Calculated properties

formula	symmetry	system	experiment	functional	remark	result
LiInF4	Pbcn	-	a = 4.752, b = 11.721, c = 4.971 Å (diffraction, on the paper's own axes)	PBEsol	-	cell parameter a 4.760 Å; unit cell dimension b 11.75 Å; unit-cell parameter c 4.998 Å; ρ_calc 4.699 g cm⁻³; nearest-neighbor distance averaged over all atoms 2.012 Å; min. internuclear distance 1.949 Å
(11-20)-oriented AlBaSi surface	P-6m2	10.7 Å thick film	-	PET-MAD-S 1.6 (machine-learned potential)	-	surface energy σ 0.87 J/m²
(11-20)-oriented AlGaN2 surface	P3m1	9.4 Å thick film	-	vdW-DF	doubtful: it includes the strain energy of another functional's geometry	surface energy σ 2.12 J/m²
AlGa3O6	Cm	-	-	MACE-MPA-0+D3(BJ) (machine-learned potential)	-	cell volume per atom 10.3 A^3/atom